compound  symmetry  case  functional  remark  volume per atom [Å^3/atom]  experiment
Ti2SnO6  C2  -  rigid-ion Morse (force field)  doubtful  20.7  -
S2 Te2 W1 Zr1  P6̄m2  -  rVV10  -  23.5  -
Ba1 Mn1 Sb2  I4/mmm  +0.5% biaxial strain in the (001) plane  PBE  -  30.7  unstrained Ba1 Mn1 Sb2 (I4/mmm): volume = 31.22 Å³/atom (diffraction)
Cu1 In1  P4/mmm  -  PBE  -  17.9  -
Ba1 Pb3 S2 Se2  R3̄m  -  PET-OMAD-S (machine-learned potential)  -  28.7  -
ε-bismuth(III) oxide  -  -1% biaxial strain in the (100) plane  PBE+D3  -  18.5  unstrained Bi2O3 (Pccn): volume = 17.62 Å³/atom (293 K, diffraction)
Si11 Sn1  P3m1  -  r2SCAN+SOC  -  21.2  -
Ga1 In1 S2  P3̄m1  -  PBE+D3(BJ)  -  23.8  -